DFT results

compound	space group	experimental value	method	remark	incompressibility [GPa]
Ni2B (dinickel boride)	Pnma	Ni2B (I4/mcm): bulk modulus 236.8 GPa (powder, high-pressure X-ray diffraction)	DFT (PBEsol)	-	277
Zn3Mg2S2O3	P1	-	r2SCAN meta-GGA	-	104
Ni6Pt5Co	Immm	-	DFT (PBEsol)	-	248
PdTa5	P-1	-	DFT (PBEsol)	-	215
Mg2HgHf3Ti3Ag3	Cmm2	-	DFT (PBEsol)	-	97
Sc5SbAs3S	Imm2	-	MACE-MPA-0 (machine-learned potential)	-	78
AlGaFe6	P4/mmm	-	HSE06 hybrid DFT	doubtful: it relaxed to a cell whose proportions differ from the given one's by over 8%	131
Sc3Ni8In	P3m1	-	MACE-MPA-0 (machine-learned potential)	-	133
CdZnTe2	P3m1	-	DFT-LDA	-	50
Cs2N3Br	P4/mbm	-	DFT (PBEsol)	-	16
Ti2HfMg3N6	C2/m	-	DFT (PBEsol)	-	208
InZnCa	P-62m	-	MACE-MPA-0 (machine-learned potential)	-	36
Al6Cu3Rh	P3m1	-	DFT (PBEsol)	-	125
Pt2La2SbP	P3m1	-	DFT (PBEsol)	-	107
Co2ZrY	P4/mmm	-	DFT (PBEsol)	-	113
ZrTi3Ni4Ge4	P-43m	-	DFT (PBEsol)	-	158